[GGA-PBEsol] Y₃IrAu₂In₃ (P-62m) (remark: without LO-TO splitting): highest Γ-point phonon frequency = 174 cm-1
[HSE] alpha-Zn₃V₂O₈, Re on the Zn site (Re_Zn) (site 2 of 2), 1 in 6 (remark: doubtful): calculated maximum gap around the Fermi energy = 1.408 eV, calculated ε(lowest unoccupied) − ε(highest occupied) = 1.202 eV, total spin magnetic moment of the cell = 1 μB, largest on-site spin moment = 2.278 μB [experimental value: undoped Zn3V2O8 (Cmce): band gap = 2.96 eV (powder, UV-vis absorption edge with integrating sphere)]
[rVV10] ZnBi₂F₁₂ (P-1): VRH shear modulus G = 15.40 GPa, E_VRH = 38.33 GPa, ν_VRH = 0.244
[GGA-PBEsol] CuMnZrS₄ (Imma), Te on the S site (Te_S) (next to 1 Cu, 1 Mn and 2 Zr), 1 in 16: electronic density of states near the Fermi level (within about 0.4 eV) = 0.447 states/eV per atom, spin polarization near the Fermi level = 2.07 %, total spin magnetic moment of the cell = 13.93 μB, largest on-site spin moment = 3.504 μB
[evGW0@r2SCAN] B1 SrS: calculated maximum gap around the Fermi energy = 4.194 eV, calculated ε(lowest unoccupied) − ε(highest occupied) = 4.194 eV [experimental value: band gap = 4.3 eV (face-centred cubic)]
[r2SCAN+D3(BJ)-ATM] CdAl₂Te₄ (P-42m), neutral vacant Al site (Va_Al), 28-atom cell, from the pure elements: ΔEf = 2.99 eV
[r2SCAN+D3(BJ)] delafossite CuAlO₂ (R-3m), Sb on the Cu site (Sb_Cu), 1 in 13: total spin magnetic moment of the cell = 2 μB, largest on-site spin moment = 0.191 μB
[optB88-vdW] Pb₇F₁₂Br₂ (P-6), Bi on the Pb site (Bi_Pb) (4-fold site), 1 in 14 (remark: doubtful: it includes the strain energy of another functional's geometry): energy of substitution = 2.22 eV
[GGA-PBEsol] Sc3Se (Cmcm), (001) surface, 4.2 Å film: electronic density of states near the Fermi level (within about 0.2 eV) = 1.675 states/eV per atom
[HSE] HfCo₆Si₆ (P6/mmm), (10-11) facet, 7.3 Å film: work function Φ = 5.09 eV
[r²SCAN] YPtPdIn (F-43m), (1 1 0) facet, 7.1 Å film: electronic density of states near the Fermi level (within about 0.2 eV) = 0.564 states/eV per atom
[HSE] MgRh₄Zn₃ (R-3m), (11-20) facet, 8.5 Å film: work function Φ = 4.57 eV
[LDA] TaNi₃ (Pm-3n), Nb on the Ta site (Nb_Ta), 1 in 8: electronic density of states near the Fermi level (within about 0.4 eV) = 0.862 states/eV per atom
[GGA-PBEsol] BaZn2Si2 (I4/mmm), neutral O interstitial, 25-atom cell: electronic density of states near the Fermi level (within about 0.4 eV) = 0.240 states/eV per atom
[r2SCAN+D3(BJ)+SOC] MoVS3Se (Cm), sheet, 1 layer (remark: doubtful): work function Φ = 6.04 eV
[GGA-PBEsol] MnP-type PtGe (Pnma), (1 1 0) facet, 6.2 Å film: surface energy = 1.41 J m-2
[GGA-PBEsol] Mo₂Cr (P-3m1), Re on the Mo site (Re_Mo), 1 in 18: energy of substitution = -0.09 eV
[optB86b-vdW] Ru₃IrCo₃ (P3m1), Fe on the Co site (Fe_Co) (site 6 of 6), 16.7% Fe: electronic density of states near the Fermi level (within about 0.4 eV) = 1.166 states/eV per atom, spin polarization near the Fermi level = -11.89 %
[r²SCAN] CuGaO₂ (Cmcm) (remark: doubtful: two programs disagree under PBEsol): hole eff. mass (directional harmonic avg.) = 3.580 mₑ
[PBEsol+D3(BJ)] AuAg (P-3m1), (10-11) facet, 9.6 Å film (remark: doubtful: it includes the strain energy of another functional's geometry): surface energy = 1.81 J m-2
[HSE] La₂ScGe₂, film, in (100) orientation,, about 8 Å thick (on the ordered crystal's own axes), with Y for the outermost La: calculated VBM–CBM gap = 0.00 eV
[r2SCAN+rVV10] HfCoSi (P4/nmm), (1 0 0) facet, 9.2 Å film: electronic density of states near the Fermi level (within about 0.2 eV) = 0.634 states/eV per atom
[DD-RSH-CAM] ZnIn2S2Se2 (P1), P substituting for S (site 2 of 2), 1 in 10: calculated maximum gap around the Fermi energy = 1.833 eV, calculated ε(lowest unoccupied) − ε(highest occupied) = 1.833 eV, total spin magnetic moment of the cell = 1 μB, largest on-site spin moment = 0.473 μB
[HSE] Nb₂WMo₃ (Cmmm), (0 1 0) facet, 13.5 Å film (remark: doubtful): electronic density of states near the Fermi level (within about 0.2 eV) = 0.488 states/eV per atom
[optB88-vdW] Cs₅CuSb₂ (R-3m): formation enthalpy = -0.56 eV/atom
[r²SCAN] Ti3MoNi2 (P4/mmm): electronic density of states near the Fermi level (within about 0.4 eV) = 1.024 states/eV per atom
[r²SCAN] MgZr₃Co₂ (P4/mmm), (1 0 1) facet, 5.9 Å film: net magnetic moment μ = 0.26 μB per atom
[GGA-PBEsol] RbInMo₂O₈ (P-3m1), neutral interstitial Rb (Rbᵢ), 36-atom cell: total spin magnetic moment of the cell = 1 μB, largest on-site spin moment = 0.075 μB
[HSE] YCu₂Ga₂ (P4/nmm), (1 0 0) facet, 6.1 Å film (remark: doubtful: it includes the strain energy of another functional's geometry): surface energy = 1.41 J m-2
[r2SCAN+SOC] SrPd₂Si₂ (I4/mmm), (1 0 0) facet, 8.5 Å film: work function Φ = 3.78 eV
[r2SCAN+rVV10] Sc₃Ru₂Co (C2/m): electronic density of states near the Fermi level (within about 0.4 eV) = 0.728 states/eV per atom
[MACE-MPA-0 (machine-learned potential)] bcc Au: volume per atom = 18.2 Å^3/atom [experimental value: Au (Fm-3m): volume = 16.96 Å³/atom (diffraction)]